Calculated properties

BeGeAs2 in R3m
functional: PET-MAD-S 1.6 (machine-learned potential)
single-crystal elastic constant C44: 44.14 GPa

α-aluminum fluoride
functional: HSE06@PBE
theoretical maximum bandgap in the neighbourhood of the Fermi energy: 10.50 eV
theoretical electronic gap between occupied and empty levels: 10.50 eV
expt.: band gap = 11.0 eV (approximate value)

indium phosphide
functional: DFT (PBE)
lattice parameter a: 5.959 Å
mass density: 4.576 g/cm3
average distance from each atom to its closest neighbor: 2.580 Å
shortest interatomic contact: 2.580 Å
expt.: a = 5.87 Å (300 K), density = 4.81 g/cm³ (cubic, 300 K)

B2 RuAl in Pm-3m, neutral N interstitial, 32-atom cell, Al-rich
functional: MACE-MPA-0 (machine-learned potential)
energy of formation: 0.60 eV

β-Ge3N4 in P63/m, (0001) surface, 4.7 Å film
functional: DFT (PBE)
conduction band minimum below the vacuum level: 5.71 eV

Hf2ZrSnO8 in Pmmm, La substituting for Hf (site 1 of 2), 1 in 4
functional: PET-OMat-S (machine-learned potential)
energy of substitution: 3.73 eV

trigonal Al₃As₂Sb in P3m1, No. 156, (11-20) facet, 6.2 Å thin film
functional: HSE06@PBE
conduction band minimum below the vacuum level: 4.82 eV

Al4P2AsSb in Cm, (010) surface, 10.1 Å film
functional: r²SCAN+rVV10
conduction band minimum below the vacuum level: 4.55 eV

orthorhombic NbCrP in Pnma, No. 62, (001) facet, 3.7 Å thin film
functional: DFT (r2SCAN)
remark: doubtful: it includes the strain energy of another functional's geometry
surface energy σ: 2.57 J m-2

titanium nitride, (110) facet, 4.5 Å thin film
functional: DFT-LDA
electron work function: 3.53 eV
expt.: TiN (Fm-3m): work function = 3.74 eV

rhombohedral GaInO₃ in R-3, No. 148
functional: SevenNet-0+D3(BJ) (machine-learned potential)
largest normal-mode wavenumber at the simulation cell's Brillouin-zone center: 624.8 cm-1

tetragonal Hf₅TiN₆ in P4/mmm, No. 123
functional: PET-MAD-S 1.6 (machine-learned potential)
single-crystal elastic constant C44: 93.18 GPa
polycrystalline Poisson's ratio ν (Hill average): 0.259

rhombohedral CoNiGe₂Si₂ in R3m, No. 160
functional: PET-OMat-S (machine-learned potential)
single-crystal elastic constant C44: 36.78 GPa
polycrystalline Poisson's ratio ν (Hill average): 0.379
longitudinal sound speed in the polycrystalline material: 5.453 km s⁻¹
polycrystalline transverse sound velocity: 2.409 km s⁻¹
θ_D^el: 334.7 K

B1 scandium monosulfide, (110) facet, 7.3 Å thin film
functional: DFT (r2SCAN)
theoretical band gap: 0.00 eV
expt.: bulk ScS (Fm-3m): band gap = 0 eV (a metal, no gap)

beta-tin nitride in P6₃/m, No. 176, (0001) facet, 8.6 Å thin film
functional: DFT-LDA
electron work function: 6.03 eV

beta-NiMn
functional: vdW-DF2
remark: doubtful
average electron speed at the Fermi level: 3.349 10⁵ m/s

orthorhombic HfNbC₂ in Pmmn, No. 59
functional: DFT-LDA
average DOS within approximately ±0.4 eV of the Fermi level: 0.288 states/eV per atom

bcc iron, (001) facet, 5.7 Å thin film
functional: DFT (PBE)
average distance from each atom to its closest neighbor: 2.440 Å
distance between the top and bottom atomic planes of the slab: 4.292 Å
shortest interatomic contact: 2.440 Å

alpha-Ga2O3 in R-3c, Sn substituting for Ga, 1 in 16
functional: DFT (PBEsol)
lattice parameter a: 5.061 Å
c-axis lattice parameter: 13.58 Å
doped-site bond distance d_avg, averaged over the 6 nearest neighbours: 2.098 Å
volumetric strain based on volume per atom: 3.158 %

InAl3AsSb3 in R3m, Se substituting for Sb (next to 1 Al and 3 In), 8.33% Se
functional: DFT (PBEsol)
theoretical electronic gap between occupied and empty levels: 0.000 eV

tetragonal YScCo₄B₄ in P4/mmm, No. 123, neutral missing scandium atom, simulation box of 40 atoms
functional: RPBE
average DOS within approximately ±0.4 eV of the Fermi level: 0.459 states/eV per atom

rhombohedral GeBiSbTe₄ in R3m, No. 160, substitutional aluminum impurity at the germanium site, substitution level 1/4
functional: rev-vdW-DF2
lattice parameter a: 4.305 Å
c-axis lattice parameter: 41.35 Å
doped-site bond distance d_avg, averaged over the 3 nearest neighbours: 2.792 Å
volumetric strain based on volume per atom: -0.684 %

tungsten disulfide, ultrathin sheet
functional: PET-OMat-S (machine-learned potential)
largest normal-mode wavenumber at the simulation cell's Brillouin-zone center: 425.5 cm-1

D019 YAl3 in P63/mmc, neutral Al-on-Y antisite, 24-atom cell, Y-rich
functional: DFT (PBE)
remark: doubtful: it includes the strain energy of another functional's geometry
energy of formation: 3.06 eV

SbAs in R3m
functional: PBEsol+D3(BJ)
average DOS within approximately ±0.2 eV of the Fermi level: 0.093 states/eV per atom

monoclinic ZrTi₂N₃ in C2/m, No. 12, (100) facet, 13.0 Å thin film
functional: DFT (PBEsol)
surface energy σ: 1.26 J m-2

trigonal SrCd₂PSb in P3m1, No. 156, (11-20) facet, 9.0 Å thin film
functional: vdW-DF-cx
surface energy σ: 0.72 J m-2

tetragonal B₂PAs in P-4m2, No. 115, neutral missing boron atom, 32 atoms per supercell, pure elements as reference
functional: SevenNet-l3i5 (machine-learned potential)
energy of formation: 1.54 eV

trigonal ordered Zr₀.₅Ti₀.₅S₂ in P-3m1, No. 164, neutral interstitial sulfur, 24 atoms per supercell, pure elements as reference
functional: PET-OMat-S+D3(BJ) (machine-learned potential)
energy of formation: 1.24 eV

tetragonal W₂AlSi₃ in P4mm, No. 99, substitutional tin impurity at the silicon site (next to 4 Al, 1 Si and 5 W), substitution level 1/12
functional: optB88-vdW
remark: doubtful: it includes the strain energy of another functional's geometry
energy of substitution: 1.94 eV

hexagonal NbWS₂Se₂ in P-6m2, No. 187, neutral lithium in an interstitial position, simulation box of 24 atoms
functional: GFN1-xTB (tight binding)
average DOS within approximately ±0.4 eV of the Fermi level: 0.426 states/eV per atom

monoclinic Al₆P₃Sb₂As in C2, No. 5
functional: PBE0@PBE
theoretical band gap: 2.07 eV